{"compound": "orthorhombic BaMg2InGa", "space_group": "Fmm2", "method": "DFT (LDA)", "volume per atom [Å^3/atom]": 26.0}
{"compound": "tetragonal SrCa2LaIr", "space_group": "P4/mmm", "method": "DFT (LDA)", "volume per atom [Å^3/atom]": 34.2}
{"compound": "cubic RbTaF6 (rubidium hexafluorotantalate)", "space_group": "Fm-3m", "system": "+1% [111] uniaxial strain", "method": "vdW-DF-C09", "volume per atom [Å^3/atom]": 24.3}
{"compound": "cubic CaAgRhH6", "space_group": "F-43m", "system": "-0.75% [001] uniaxial strain", "method": "DFT (r2SCAN)", "volume per atom [Å^3/atom]": 9.5}
{"compound": "rhombohedral In3Ga2P2Sb3", "space_group": "R3m", "system": "+0.5% [0001] uniaxial strain", "method": "SevenNet-l3i5 (machine-learned potential)", "volume per atom [Å^3/atom]": 29.8}
{"compound": "monoclinic Ga4P3N", "space_group": "Cm", "method": "DFT (LDA)", "volume per atom [Å^3/atom]": 17.7}
{"compound": "orthorhombic W2Mo2Ir3Pt", "space_group": "Cmm2", "method": "DFT (r2SCAN)", "volume per atom [Å^3/atom]": 14.9}
{"compound": "tetragonal Sc2Se", "space_group": "I4/mmm", "method": "DFT-PBEsol", "volume per atom [Å^3/atom]": 18.7}
{"compound": "rhombohedral Ba2SrV2O8", "space_group": "R-3m", "method": "DFT (r2SCAN)", "volume per atom [Å^3/atom]": 15.4}
{"compound": "In2PAs", "space_group": "P3m1", "method": "PET-OMat-S (machine-learned potential)", "volume per atom [Å^3/atom]": 28.0}
{"compound": "hexagonal Pb2CGe", "space_group": "P6_3mc", "method": "hybrid DFT (HSE06)", "volume per atom [Å^3/atom]": 24.7}
{"compound": "cubic MoSi", "space_group": "P2_13", "method": "hybrid DFT (HSE06)", "volume per atom [Å^3/atom]": 14.1}
{"compound": "monoclinic La2Ti2O7 (lanthanum dititanate)", "space_group": "C2/m", "method": "DFT (r2SCAN)", "volume per atom [Å^3/atom]": 16.5, "lab value": "La2Ti2O7 (P21): volume = 12.65 Å³/atom (diffraction)"}
{"compound": "tetragonal Rh2AgIn", "space_group": "P4/mmm", "method": "optB88-vdW", "volume per atom [Å^3/atom]": 16.4}
{"compound": "trigonal Pt3CuAl2", "space_group": "P3m1", "system": "+3.6% (0001) biaxial strain", "method": "PET-MAD-S 1.6 (machine-learned potential)", "volume per atom [Å^3/atom]": 15.4}
{"compound": "monoclinic Lu2Ge2O7 (lutetium pyrogermanate)", "space_group": "C2/m", "method": "r²SCAN+D3(BJ)", "volume per atom [Å^3/atom]": 13.5, "lab value": "Lu2Ge2O7 (P41212): volume = 12.43 Å³/atom (diffraction)"}
{"compound": "rhombohedral In4AlP2As3", "space_group": "R3m", "method": "PET-OMat-S (machine-learned potential)", "volume per atom [Å^3/atom]": 27.1}
{"compound": "rhombohedral Rb4SeTe", "space_group": "R-3m", "method": "PET-OMat-S (machine-learned potential)", "volume per atom [Å^3/atom]": 48.8}
{"compound": "trigonal Mg2Al2S2Se3", "space_group": "P-3m1", "method": "r²SCAN+D3(BJ)-ATM", "volume per atom [Å^3/atom]": 21.9}
{"compound": "rhombohedral MgSe (magnesium selenide)", "space_group": "R3m", "method": "DFT (r2SCAN)", "volume per atom [Å^3/atom]": 26.3}
{"compound": "rhombohedral In3Al2PSb4", "space_group": "R3m", "system": "+1% (0001) biaxial strain", "method": "PET-OMat-S (machine-learned potential)", "volume per atom [Å^3/atom]": 32.3}
{"compound": "Ga3Te2", "space_group": "C2/m", "method": "DFT (LDA)", "volume per atom [Å^3/atom]": 23.6}
{"compound": "monoclinic Y2C3N6", "space_group": "C2/m", "system": "-2.4% (001) biaxial strain", "method": "hybrid DFT (HSE06)", "volume per atom [Å^3/atom]": 12.2}
{"compound": "tetragonal TiCuAl4", "space_group": "P4/mmm", "method": "DFT-PBEsol", "volume per atom [Å^3/atom]": 17.7}
{"compound": "beta-beryllium oxide", "system": "-1% [001] uniaxial strain", "method": "Tersoff (force field)", "volume per atom [Å^3/atom]": 7.9, "lab value": "unstrained BeO (P42/mnm): volume = 6.97 Å³/atom (diffraction)"}
{"compound": "rhombohedral Hg3Mg2Se5", "space_group": "R3m", "method": "SevenNet-0 (machine-learned potential)", "volume per atom [Å^3/atom]": 29.3}
{"compound": "rhombohedral Pb5S3Se2", "space_group": "R-3m", "method": "DFT (r2SCAN)", "volume per atom [Å^3/atom]": 27.7}
{"compound": "rhombohedral Ba2LaTaO6", "space_group": "R-3", "system": "-2% (0001) biaxial strain", "method": "PET-OMat-S (machine-learned potential)", "volume per atom [Å^3/atom]": 16.3}
{"compound": "orthorhombic CsRb3Ni2O4", "space_group": "Amm2", "method": "r²SCAN+rVV10", "volume per atom [Å^3/atom]": 22.9}
{"compound": "hexagonal MgSnS2", "space_group": "P6_3mc", "method": "SCAN+rVV10", "volume per atom [Å^3/atom]": 24.7}
{"compound": "rhombohedral MgBiO3", "space_group": "R3", "method": "MACE-MPA-0+D3(BJ) (machine-learned potential)", "volume per atom [Å^3/atom]": 12.7}
{"compound": "tetragonal AgNiGaAl", "space_group": "P4mm", "method": "MS0", "volume per atom [Å^3/atom]": 13.8}